Calculated properties

| Formula | Space group | Case | measured | Method | Remark | Result |
|---|---|---|---|---|---|---|
| ZnS | P6_3mc | +2.25% uniaxial strain along [1-100] | unstrained ZnS (sphalerite, F-43m): band gap 3.6 eV | SOGGA11 | - | theoretical direct band gap 2.017 eV |
| V7Mo2 | C2/m | at 6 GPa | - | DFT (PBEsol) | - | average volume per atom 13.1 Å3/atom |
| Ir2Ni | P-3m1 | - | - | HSE06 hybrid DFT | - | theoretical band gap 0.00 eV |
| ScNb2Al4 | I4/mmm | - | - | PET-OMat-S (machine-learned potential) | - | minimum optical phonon frequency ω_min at the Γ point (imaginary modes negative) 129.5 1/cm |
| C4H7BrINTe2 | Cc | +2% uniaxial strain along [001], other dimensions held | - | r2SCAN+SOC | doubtful: a control may not isolate what it is meant to, or may not be quite as described | m_e* 4.20 m_0 |
| Fe3MnPtNi7 | Pmmm | - | - | r2SCAN+rVV10 | - | DOS within ~0.4 eV of E_F 0.620 states/eV per atom; DOS spin polarization near E_F -51.31 %; largest atomic spin magnetic moment 3.770 μ_B |
| Tl6AlGaPtO8 | F-43m | - | - | MACE-MPA-0 (machine-learned potential) | - | G_Hill 21.75 GPa; E_Hill 59.59 GPa; c11 124.0 GPa; c12 52.26 GPa; c44 15.38 GPa; isotropic Poisson ratio (VRH) 0.370 |
| NbRu2Al3 | P4/mmm | - | - | PET-OMat-S (machine-learned potential) | without LO-TO splitting | highest optical phonon frequency at Γ 355 1/cm |
| Lu2C2N4O | C2/c | - | - | HSE12 | - | theoretical direct band gap 5.553 eV |
| In3GaAs3P | P4/mmm | +1.2% biaxial strain in the (001) plane | - | mTASK | - | DOS within ~0.2 eV of E_F 0.481 states/eV per atom |
| Pt7In | Fm-3m | - | - | DFT (PBEsol) | doubtful | DOS within ~0.2 eV of E_F 1.103 states/eV per atom |
| rhombohedral BiAlO3 | R3c | +1% biaxial strain in the (10-10) plane | - | DFT (PBEsol) | - | energy difference ΔE with respect to the unstrained lattice 1.456 meV atom⁻¹; average of the two in-plane principal stresses (tension taken as positive) 2.432 GPa |
| ZrSiC2 | Pmm2 | - | - | DFT (PBEsol) | - | average volume per atom 12.4 Å3/atom |
| Cd2GeO4 | Pbam | on the lattice of Cd2SnO4 | unstrained Cd2GeO4 (Pnma): optical gap 3.15 eV (taken as an indirect transition, at an unstated temperature, from photoelectrolysis spectra) | MN12-SX | - | theoretical band gap 1.62 eV |
| Mg2N | R-3m | - | - | optB88-vdW | - | DOS within ~0.2 eV of E_F 0.275 states/eV per atom; average v_F 5.643 10⁵ m/s |
| MgIrLi2 | F-43m | - | - | mBEEF | - | formation energy from the elements -0.16 eV/atom |
| BaPd2As2 | C2/m | at 3 GPa | - | LAK | doubtful: it includes the strain energy of another functional's geometry | ΔH relative to I4/mmm -17.04 meV atom⁻¹ |
| AgAlTiO4 | I-4 | - | - | HSE06 hybrid DFT | - | theoretical band gap 2.67 eV |
| Ag2Mo2O7 | P-1 | - | volume 13.37 Å³/atom (diffraction) | HSE06 hybrid DFT | - | average volume per atom 14.3 Å3/atom |
| Sr3FeBi2O9 | P-3m1 | - | - | DFT (PBEsol) | without LO-TO splitting | highest optical phonon frequency at Γ 584 1/cm |
| La2PdPtGa4Al8 | I4/mmm | - | - | PET-OMat-S (machine-learned potential) | - | G_Hill 42.16 GPa; E_Hill 108.5 GPa; c11 135.6 GPa; c12 52.53 GPa; c13 66.41 GPa; c33 120.2 GPa |
| Na2SrSe2 | P-3m1 | +1% biaxial strain in the (11-20) plane | - | HSE06+BSE | - | refractive index at 589 nm including excitonic effects 2.490 |
| RbNa5As2 | Immm | - | - | r2SCAN meta-GGA | - | average volume per atom 32.1 Å3/atom |
| BiInSb2Te6 | C2 | C2 order with 58% unlike pairs | - | PET-OMAD-S (machine-learned potential) | doubtful | ΔE relative to the Imm2 ordered structure (67% unlike pairs) 0.438 meV atom⁻¹ |